rhombohedral Sc8Ga4C3N (R-3m), no spin by r²SCAN -> V/N 16.7 Å³/atom
orthorhombic platinum selenide Pt2Se (Pnma) by r²SCAN -> V/N 18.4 Å³/atom
orthorhombic MgRu5Ga6 intermetallic (Immm) by r²SCAN -> V/N 13.9 Å³/atom
orthorhombic lead titanium oxide PbTi2O5 (Pmmn) by r²SCAN+U -> V/N 13.7 Å³/atom
monoclinic CaVSi2O6 (C2/c) by r²SCAN+U -> V/N 11.3 Å³/atom
monoclinic Sm2C2Te (C2/c) by r²SCAN -> V/N 21.6 Å³/atom
tetragonal niobium ruthenium boride Nb3Ru5B2 (P4/mbm) by r²SCAN -> V/N 13.3 Å³/atom
Zr4SnC2 (Cmcm) by r²SCAN -> V/N 17.4 Å³/atom
monoclinic ZnIn2GeN4 (Pc) by r²SCAN+rVV10 -> V/N 13.3 Å³/atom
trigonal Ge2Te3 (P-31m) by r²SCAN+D4 -> V/N 29.8 Å³/atom
hexagonal Sr3(BO3)As (P6_3/mmc) by r²SCAN -> V/N 19.6 Å³/atom
Nb18ZnSi6C5 (C2/m), no spin by r²SCAN -> V/N 14.8 Å³/atom
orthorhombic lanthanum yttrium silicide LaY15Si16 (Cmm2) by r²SCAN -> V/N 22.0 Å³/atom
monoclinic Y8Si7O25(SO3) (Cm) by r²SCAN0 -> V/N 12.8 Å³/atom
CoPdSi (P4/nmm) by revTPSS -> V/N 12.3 Å³/atom
Na2HfTe3 (C2/m) by r²SCAN+rVV10 -> V/N 29.2 Å³/atom
orthorhombic vanadium rhodium phosphide VRhP (Pnma) by r²SCAN -> V/N 13.3 Å³/atom
La3CuO6 (P2/m) by r²SCAN+U -> V/N 14.9 Å³/atom
rhombohedral Li3Mg5PbBi3 intermetallic (R3m) by r²SCAN -> V/N 26.2 Å³/atom
α-quartz GeO2, no spin by r²SCAN -> V/N 13.6 Å³/atom [expt.: GeO2 (P3221): volume 13.53 Å³/atom (diffraction)]
RbFeF4 (P4/mmm) by r²SCAN+U -> V/N 16.2 Å³/atom [expt.: RbFeF4 (Pbcm): volume 15.30 Å³/atom (diffraction)]
Ti5Co6Cu (Immm) by r²SCAN -> V/N 12.8 Å³/atom
monoclinic sodium silver gadolinium bromide Na2AgGdBr6 (P2_1/c) by r²SCAN+rVV10 -> V/N 28.3 Å³/atom
trigonal calcium bismuth selenide Ca2Bi2Se5 (P-3m1) by HSE -> V/N 29.2 Å³/atom